Calculated properties

formula  symmetry  system  theory  result  expt.
BaAs2O6  C2/c  -0.75% uniaxial strain along [001]  DFT-r2SCAN  volume 14.2 Å³/atom  -
AgAuS  Ima2  P1-type order, 50% pairs of dissimilar atoms  rev-vdW-DF2  energy of formation -0.03 eV/atom  -
CdZn7O8  P3m1  +2% biaxial strain in the (11-20) plane, other dimensions held  DFT-HSE06  calculated smallest direct gap 1.706 eV; mean in-plane stress, positive in tension 5.711 GPa  -
dichromium boride  Fddd  biaxially strained by +3.6% in the (001) plane  DFT-PBEsol  volume 9.6 Å³/atom  unstrained Cr2B (I4/mcm): volume = 9.67 Å³/atom (diffraction)
S₄Sn₂Te₂Zr  P3̄m1  at 2 GPa  r2SCAN+rVV10  volume 24.6 Å³/atom  -
InAlSe3  Cmc21  +3% biaxial strain in the (010) plane, other dimensions held  HLE17  calculated band gap 1.33 eV  -
Ir₈Ni  I4/mmm  at 10 GPa  DFT-r2SCAN  lattice constant a 8.035 Å; lattice constant c 3.791 Å; density 21.66 g/cm³; mean distance to the nearest neighbour 2.675 Å; shortest distance from Ni to its first shell of neighbours 2.673 Å; longest distance from Ni to its first shell of neighbours 2.680 Å  -
KTaO3  Cmmm  -  AM05  calculated smallest direct gap 2.736 eV  KTaO3 (Pm-3m): smallest direct gap = 4.15 eV (295 K, spectroscopic ellipsometry)
FeNi  Pm3̄m  -  DFT-PBEsol  volume 11.1 Å³/atom  FeNi (P4/mmm): volume = 11.49 Å³/atom (diffraction)
BaSb₂Tl₄  C2/m  -  DFT-PBEsol  volume 31.8 Å³/atom  -
Ge₂NiPd₂Ti  P4̄m2  -  DFT-r2SCAN  density 8.517 g/cm³; mean distance to the nearest neighbour 2.570 Å; lattice constant a 3.750 Å; lattice constant c 6.441 Å; mean distance from the Ti site to its 12 nearest neighbours 2.688 Å  -
MoGe2  Pnma  -  DFT-PBEsol  density of states within about 0.4 eV of the Fermi level 0.155 states/eV per atom; shear modulus (Hill average) 123.4 GPa; Young's modulus (Hill average) 300.0 GPa; Poisson's ratio (Hill average) 0.215; longitudinal speed of sound in a polycrystal 6.278 km/s; transverse speed of sound in a polycrystal 3.781 km/s  -